Calculated properties

As measured, BiS2 (C2/m) has a band gap of 1.1 eV (monoclinic high-pressure phase, powder, UV-Vis-NIR spectroscopy). evGW0@r2SCAN gives BiS$_{2}$ in C2/m a theoretical energy gap of 1.59 eV.
evGW@r2SCAN predicts that GaAl3P4 in Amm2 has a theoretical energy gap of 2.53 eV.
HSE06 predicts that AmI$_{3}$ in P6$_{3}$/m (remark: doubtful) has a theoretical energy gap of 0.59 eV.
rev-vdW-DF2 predicts that Pt$_{2}$SnZrSe$_{8}$ in C2/m has a theoretical energy gap of 0.27 eV.
HSE06 gives Cu$_{3}$ZnS$_{4}$ in P-43m a theoretical energy gap of 0.00 eV.
HSE06 predicts that a 2D form of AmOBr (+1.5% in-plane biaxial strain) (remark: doubtful) has a theoretical energy gap of 2.26 eV.
r2SCAN50 predicts that Al2SSeTe in P1 has a theoretical energy gap of 4.47 eV.
GW (G0W0 from HSE06) predicts that wolframite-type TaScO$_{4}$ (+2.4% uniaxial deformation along [010], cell otherwise fixed) has a theoretical energy gap of 6.42 eV.
r2SCAN predicts that Sn$_{5}$Ga$_{3}$ in Pmmm has a theoretical energy gap of 0.00 eV.
HSE06 gives MnZnAsO in P4/nmm (parallel spins) a theoretical energy gap of 0.00 eV.
r2SCAN gives AlCuF$_{5}$ in Immm a theoretical energy gap of 0.91 eV.
HISS gives CsHTe in P2$_{1}$/m a theoretical energy gap of 3.69 eV.